GGA-PBEsol run on Zn4SeS2Te in Amm2 finished: volume = 22 Å³/atom
revPBE run on VMnP in P4/nmm, (100)-oriented surface, film thickness 8.7 Å (remark: doubtful) finished: calculated band gap = 0.0 eV
GGA-PBEsol run on In4GaP2Sb3 in Cm finished: density = 5.395 g/cm³, mean distance to the nearest neighbour = 2.561 Å, lattice constant a = 14.46 Å, lattice constant b = 4.378 Å, lattice constant c = 10.71 Å, β of the conventional cell = 119.7 °
HSE06@PBE run on zincblende InP, Ga_In defect, substituted fraction x = 1/16 finished: calculated widest gap near the Fermi level = 1.117 eV, calculated gap between filled and empty levels = 1.117 eV; vs lab value: undoped InP (zincblende, F-43m): band gap 1.34 eV (300 K, direct)
r2SCAN meta-GGA run on VCoSi in Pnma, (010)-oriented surface, film thickness 7.0 Å finished: density of states within about 0.2 eV of the Fermi level = 1.101 states/eV per atom
GGA-PBE run on Cs2NiO2 in I4/mmm, (110)-oriented surface, film thickness 12.3 Å finished: electron affinity = 2.3 eV
GGA-PBEsol run on AlSb in F-43m, (110) surface, 13.1 Å film finished: mean distance to the nearest neighbour = 2.655 Å, distance between the film's outermost nuclei = 11.43 Å, shortest distance between two atoms = 2.639 Å
AM05 run on Sc2CuAg in Fm-3m finished: calculated band gap = 0.0 eV
revTPSS run on TaWS3Te in P3m1 finished: density of states within about 0.4 eV of the Fermi level = 0.417 states/eV per atom
MACE-MPA-0 (machine-learned potential) run on Hg in Im-3m, (001) surface, 3.8 Å film finished: surface energy = 0.1 J/m2
WC run on Ti2NbTa2C5 in R3m, P_C defect (site 3 of 5), P doping level: 20% finished: density of states within about 0.4 eV of the Fermi level = 0.431 states/eV per atom
Stillinger-Weber (force field) run on Zn5Se3Te2 in Imm2 finished: lowest optical phonon at the zone centre (negative if imaginary) = 62.65 cm⁻¹
PBE+SOC run on ε-HfH2 in I4/mmm, (100)-oriented surface, film thickness 8.7 Å finished: work function = 3.1 eV
GGA-PBE run on L12 Ni3Fe in Pm-3m, (111) surface, 6.1 Å film finished: net moment = 1.3 μB/atom
SevenNet-0+D3(BJ) (machine-learned potential) run on NaMo3S3 in P63/m finished: shear modulus (Hill average) = 18.97 GPa, Young's modulus (Hill average) = 50.17 GPa, elastic constant C11 = 58.79 GPa, elastic constant C12 = 38.87 GPa, elastic constant C13 = 17.88 GPa, elastic constant C33 = 183.5 GPa
r2SCAN meta-GGA run on PtCoO2 in R-3m finished: density of states within about 0.2 eV of the Fermi level = 0.131 states/eV per atom
r2SCAN+rVV10 run on cubic TiC, (001)-oriented surface, film thickness 6.4 Å (remark: doubtful) finished: work function = 4.4 eV; vs lab value: work function 3.8 eV ((001) face, experiment quoted from Oshima et al.)
GGA-PBE run on Hf2WTiC4 in C2/m (remark: without LO-TO splitting) finished: top optical phonon = 707 cm-1
GFN1-xTB (tight binding) run on Sn3Si4 in R3m finished: shear modulus (Hill average) = 15.96 GPa, Young's modulus (Hill average) = 43.66 GPa, elastic constant C11 = 69.23 GPa, elastic constant C12 = 49.05 GPa, elastic constant C13 = 37.43 GPa, elastic constant C33 = 113.9 GPa
r2SCAN+D3(BJ) run on Zn2SiO4 in Pbam, (010)-oriented surface, film thickness 4.7 Å finished: electron affinity = 3.1 eV
MACE-MPA-0+D3(BJ) (machine-learned potential) run on ordered AlAs0.5P0.5 in P-4m2, v_P⁰ defect, 64-atom cell, μi = μi(pure element) finished: defect formation energy = 3.6 eV
r2SCAN meta-GGA run on Janus PtSSe, 2D form, 2 ML (remark: doubtful) finished: ionization energy = 6.0 eV
GGA-PBEsol run on CdAl2 in Immm, (100)-oriented surface, film thickness 7.2 Å finished: surface energy = 0.8 J/m2
LAK run on LiBeBO3 in P-1, (010)-oriented surface, film thickness 11.9 Å (remark: doubtful: it includes the strain energy of another functional's geometry) finished: surface energy = 1.4 J/m2